Computed values

- intermetallic Ti2Ag in I4/mmm, +3% biaxial strain parallel to (001): DFT (PBEsol) DOS within ~0.2 eV of EF 0.518 states/eV per atom, Fermi velocity averaged over the Fermi surface 3.870 10⁵ m/s, direction-averaged Drude plasma frequency 3.725 eV, intraband plasma energy for polarisation parallel to the basal plane 3.429 eV, intraband plasma energy for polarisation parallel to the c axis 4.255 eV, direction-averaged ρλ 15.59 10⁻¹⁶ Ω m²
- kotulskite (PdTe) in P6_3/mmc: WC DOS within ~0.2 eV of EF 0.500 states/eV per atom, Fermi velocity averaged over the Fermi surface 5.885 10⁵ m/s
- δ-HfN, at a pressure of 10 GPa: DFT (PBEsol) DOS within ~0.2 eV of EF 0.289 states/eV per atom, Fermi velocity averaged over the Fermi surface 11.38 10⁵ m/s, direction-averaged Drude plasma frequency 9.548 eV, direction-averaged ρλ 6.361 10⁻¹⁶ Ω m² [experiment: HfN (Fm-3m): plasma energy 7.3 eV (film, 295 K, Drude-Lorentz fit to published optical spectra)]
- epsilon-TiH2: DFT (PBE) DOS within ~0.2 eV of EF 0.379 states/eV per atom
- hexagonal close-packed Lu: DFT (PBE) DOS within ~0.2 eV of EF 1.734 states/eV per atom, Fermi velocity averaged over the Fermi surface 2.901 10⁵ m/s
- CsCl-type PtSc: PBE+rVV10L DOS within ~0.2 eV of EF 0.608 states/eV per atom, Fermi velocity averaged over the Fermi surface 7.226 10⁵ m/s, direction-averaged Drude plasma frequency 7.158 eV, direction-averaged ρλ 7.431 10⁻¹⁶ Ω m²
- WTiN in R3m: DFT (PBE) DOS within ~0.2 eV of EF 0.587 states/eV per atom, Fermi velocity averaged over the Fermi surface 3.876 10⁵ m/s
- intermetallic TaGa3 in I4/mmm: vdW-DF DOS within ~0.2 eV of EF 0.253 states/eV per atom